{"compound": "Y2TeS", "space_group": "P63/mmc, hexagonal", "method": "BEEF-vdW", "lowest zone-centre optic mode frequency (negative when imaginary) [1/cm]": 74.16}
{"compound": "LiBrF2", "space_group": "R-3m, rhombohedral", "method": "DFT-r2SCAN", "electron effective mass [m_e]": 0.85}
{"compound": "AlAg2", "space_group": "C2/m, monoclinic", "method": "DFT-PBEsol", "cell volume per atom [Å³ per atom]": 16.2}
{"compound": "δ′-NbN", "space_group": "P63/mmc, hexagonal", "system": "-1.6% uniaxial strain along [0001]", "method": "HSE12", "remark": "without LO-TO splitting", "top zone-centre optical mode [1/cm]": 725}
{"compound": "SnHf2S3Se3", "space_group": "P3m1, trigonal", "method": "HSE06+D3(BJ)", "calculated band-gap energy [eV]": 0.95}
{"compound": "SrGeF6", "space_group": "R-3", "method": "DFT-PBEsol", "remark": "doubtful", "harmonic average of the effective mass of holes over crystal directions [m_e]": 8.302}
{"compound": "L12 InPt3", "measured": "volume 15.86 Å³/atom (diffraction)", "method": "SG4", "cell volume per atom [Å³ per atom]": 15.9}
{"compound": "CaCsAt3", "space_group": "P63/mmc, hexagonal", "method": "r2SCAN+D3(BJ)-ATM", "average ε∞": 3.660, "static refractive index n(0) averaged over directions": 1.913, "birefringence n∥ − n⊥ relative to the optic axis": -0.008}
{"compound": "TiNbTa2S8", "space_group": "Pmm2, orthorhombic", "method": "DFT (LDA)", "electronic density of states near the Fermi level (within about 0.4 eV) [states/eV per atom]": 0.641, "largest single-site spin moment (m_max) [Bohr magnetons]": 0.000}
{"compound": "IrLiTe2", "space_group": "R-3m, rhombohedral", "method": "MACE-MPA-0 (machine-learned potential)", "cell volume per atom [Å³ per atom]": 23.7}
{"compound": "Al2GaB2Sb5", "space_group": "R3m, rhombohedral", "system": "-0.5% uniaxial strain along [0001]", "method": "DFT-PBEsol", "ΔE vs. the undeformed cell [meV/atom]": 0.250, "uniaxial normal stress (compression negative) [GPa]": -0.660}
{"compound": "SrBaSb2As2", "space_group": "Pm, monoclinic", "method": "DFT-PBEsol", "cell volume per atom [Å³ per atom]": 29.5}
{"compound": "Mg3Ti2", "space_group": "R-3m", "method": "DFT-r2SCAN", "cell volume per atom [Å³ per atom]": 20.0}
{"compound": "Cr3C", "space_group": "Immm, orthorhombic", "method": "HSEsol", "lowest zone-centre optic mode frequency (negative when imaginary) [1/cm]": 176.3}
{"compound": "NaLuRuH6", "space_group": "F-43m", "system": "+2.25% shear strain between [110] and [001]", "method": "SCAN", "calculated lowest direct bandgap [eV]": 3.220}
{"compound": "Ge2N2O", "space_group": "Cmc21, orthorhombic", "system": "+1% uniaxial strain along [010]", "measured": "unstrained Ge2N2O (Cmc21): volume 13.68 Å³/atom (diffraction)", "method": "MACE-MPA-0 (machine-learned potential)", "cell volume per atom [Å³ per atom]": 14.2}
{"compound": "Sn4CGe3", "space_group": "P3m1", "method": "DFT-HSE06", "formation enthalpy [eV atom⁻¹]": 0.48}
{"compound": "Zn2PdLaCa", "space_group": "Imm2, orthorhombic", "system": "+2.4% biaxial strain in the (100) plane, other dimensions held", "method": "DFT-r2SCAN", "mean NN distance [Å]": 2.796, "smallest first-neighbour distance of lanthanum [Å]": 3.086, "longest La bond length in the first coordination shell [Å]": 3.921}
{"compound": "LuBa2PO6", "space_group": "Fm-3m, cubic", "method": "vdW-DF-cx", "formation enthalpy [eV atom⁻¹]": -3.16}
{"compound": "CuNiCoTa", "space_group": "Pmmm, orthorhombic", "system": "on the lattice of TaRuNiCu", "method": "r2SCAN+rVV10", "calculated band-gap energy [eV]": 0.00}
{"compound": "AuCuGa", "space_group": "P3m1", "method": "DFT-r2SCAN", "resistivity–mean free path product in the basal plane [10⁻¹⁶ Ω m²]": 9.387, "(ρλ)_c [10⁻¹⁶ Ω m²]": 11.17}
{"compound": "TaTi2Ge6", "space_group": "C222, orthorhombic", "method": "DFT-PBEsol", "B0 [GPa]": 142}
{"compound": "Ba2Zn2BiSbF2", "space_group": "P4mm", "method": "MS0", "cell volume per atom [Å³ per atom]": 24.6}
{"compound": "LiCs2OCl", "space_group": "P4/mmm, tetragonal", "method": "DFT-PBEsol", "calculated band-gap energy [eV]": 1.90}
{"compound": "YBa2S3", "space_group": "P-3m1, trigonal", "method": "PET-OMat-S (machine-learned potential)", "remark": "without LO-TO splitting", "top zone-centre optical mode [1/cm]": 244}
{"compound": "NbPSe", "space_group": "Immm, orthorhombic", "method": "DFT-PBEsol", "formation enthalpy [eV atom⁻¹]": -0.82}
{"compound": "MgIn2GeN4", "space_group": "I-42m", "method": "PET-MAD-S 1.6 (machine-learned potential)", "elastic stiffness c44 [GPa]": 111.3, "Poisson's ratio (Hill)": 0.286, "longitudinal sound speed in the polycrystalline material [km s⁻¹]": 6.438, "transverse acoustic velocity vT in polycrystalline form [km s⁻¹]": 3.523, "Debye temperature from elastic constants [K]": 489.5}
{"compound": "chalcopyrite GaAgS2", "space_group": "I-42d, tetragonal", "measured": "formation enthalpy -302.8 kJ/mol (298 K, EMF)", "method": "DFT-HSE06", "formation enthalpy [eV atom⁻¹]": -0.64}
{"compound": "BaBiO2I", "space_group": "I4mm", "method": "DFT-HSE06", "calculated band-gap energy [eV]": 2.88}
{"compound": "Al2Ga2P3Sb", "space_group": "Amm2, orthorhombic", "method": "GFN1-xTB (tight binding)", "B0 [GPa]": 69}
{"compound": "Sn3GeSe8", "space_group": "P2/m", "method": "DFT (LDA)", "cell volume per atom [Å³ per atom]": 23.8}
{"compound": "Na2KRbS2", "space_group": "P4mm, tetragonal", "method": "AM05", "alloy formation enthalpy from the P4/nmm parent compounds KNaS and RbNaS [meV/atom]": 3.079}